DFT results

Q: What does DFT-HSE06 give for Ge migration by the vacancy mechanism in AlN (wurtzite, on Al's site, paired with a vacancy of Al, charge -2) (remark: this method missed its lab check)?
A: The migration energy barrier E$_m$ within the (0 0 1) plane is 2.50 eV.

Task: estimate the r²SCAN+U result for a ZnMnSiO$_4$(001) slab (Cmcm, orthorhombic) (terminated by half a layer of Mn over O).
Answer: μ$_{loc}$ (topmost Mn atoms) 3.94 μB

Task: estimate the r²SCAN+U result for the (001) surface of YCrO3 (Pnma) (ending in 2 O over O).
Answer: γ$_{surf}$ 1.82 J/m^2

Q: What does DFT-r2SCAN give for a CuAgGa$_4$(001) slab (P4/mmm, tetragonal) (terminated by half a layer of Ag over 2 Ga)?
A: The workfunction is 3.99 eV.

Q: What does r²SCAN+U give for a BaCaCo$_2$F$_8$(110) slab (P-1, triclinic) (terminated by 2 F over F)?
A: The energy of occupied surface states above the valence band maximum is 0.22 eV and the isotropic part of the surface stress tensor (positive for tension) is 1.1 N/m.

Task: estimate the r²SCAN with HSE06 band edges result for Cr$_{\mathrm{Al}}$ in YAG (yttrium aluminium garnet) (Ia-3d, cubic) (Wyckoff 16a (0, 0, 0), at the chemical potential limit that most favors the defect).
Answer: defect formation energy at the valence band maximum (q = +3) -2.95 eV, defect formation energy at the valence band maximum (q = +2) -2.90 eV, defect formation energy at the valence band maximum (q = +1) -1.99 eV, defect formation energy at the valence band maximum (q = 0) 0.06 eV and defect formation energy at the valence band maximum (q = -1) 6.16 eV

Q: What does PBE0 give for Ba on Hf's site next to Nb on Hf's site in monoclinic HfO2 (P21/c)?
A: The (1−/2−) CTL above the VBM is 4.64 eV and the (2−/3−) CTL above the VBM is 5.45 eV.

Task: estimate the r²SCAN+U result for a Zn$_2$Ni$_{11}$O$_{13}$(011) slab (Immm, orthorhombic) (terminated by half a layer of O over Ni, O, Ni, O, Ni, O, Zn, O, Ni, O, Ni, O, Ni, O and Ni and, on the other side, terminated by half a layer of O over Zn, O, Ni, O, Ni, O, Ni, O and Ni).
Answer: surface energy γ̄ (mean of top and bottom surfaces) 1.26 J/m^2, energy of occupied surface states above the valence band maximum 0.22 eV, E$_{CBM}$ − E$_{SS}$ (lowest unoccupied surface state) 0.82 eV and half the trace of the mean surface stress tensor (tensile positive) 2.9 N/m

Q: What does DFT-r2SCAN give for copper germanium sulphide (Cu$_2$GeS$_3$) (Imm2, orthorhombic)?
A: The theoretical bandgap energy is 0.00 eV.
In the lab, Cu2GeS3 (Cc) shows a band gap of 1.59 eV (exciton photoluminescence).

Q: What does DFT-r2SCAN give for an Y$_4$GeO$_8$(010) slab (Pnma, orthorhombic) (terminated by O over O, Y and Y$_2$GeO$_4$)?
A: The energy of occupied surface states above the valence band maximum is 0.15 eV, the E$_{CBM}$ − E$_{SS}$ (lowest unoccupied surface state) is 0.21 eV and the isotropic part of the surface stress tensor (positive for tension) is 0.0 N/m.

Task: estimate the r²SCAN with HSE06 band edges result for C$_{\mathrm{O}}$ in dithorium oxide phosphate (Th$_2$O(PO$_4$)$_2$) (Cmce, orthorhombic) (16g (0.17, 0.18, 0.42), in the defect's most favourable growth limit) (remark: further charges may be stable).
Answer: defect formation energy at the valence band maximum (q = +4) -4.95 eV, defect formation energy at the valence band maximum (q = +3) -2.81 eV, defect formation energy at the valence band maximum (q = +2) -1.37 eV, defect formation energy at the valence band maximum (q = +1) 1.31 eV, defect formation energy at the valence band maximum (q = 0) 4.66 eV and defect formation energy at the valence band maximum (q = -1) 8.23 eV

Task: estimate the DFT-HSE06 result for the (131) surface of Mg6SeS5 (C2/m) (ending in Mg6SeS5 over Mg6SeS5, from the bulk band edges).
Answer: E$_{vac}$ − E$_{CBM}$ 2.24 eV

Q: What does DFT-r2SCAN give for a randomly substituted solid solution of Zr$_{0.25}$Ti$_{0.75}$ (P6$_3$/mmc, hexagonal)?
A: The V/N is 18.8 Å^3/atom.

Task: estimate the DFT-r2SCAN result for an isolated Ba solute atom in hexagonal Mn$_3$Ge (remark: it replaces Mn).
Answer: enthalpy of solution at saturation 5.76 eV and volume change 44.7 Å³ per solute atom

Task: estimate the DFT-HSE06 result for S vacancy in W3MoS8 (P-6m2) (site 2h at 1/3 2/3 0.44).
Answer: acceptor ionization energy (0/1−) 0.86 eV and (0/1−) CTL below the CBM 0.45 eV

Q: What does r²SCAN+rVV10 give for a SrNi(CN)$_4$·5H$_2$O(11-2) slab (C2/m, monoclinic) (terminated by SrN$_2$H$_2$ over C$_2$N$_2$H$_3$O$_2$, from the bulk band edges)?
A: The ionization potential is 6.25 eV.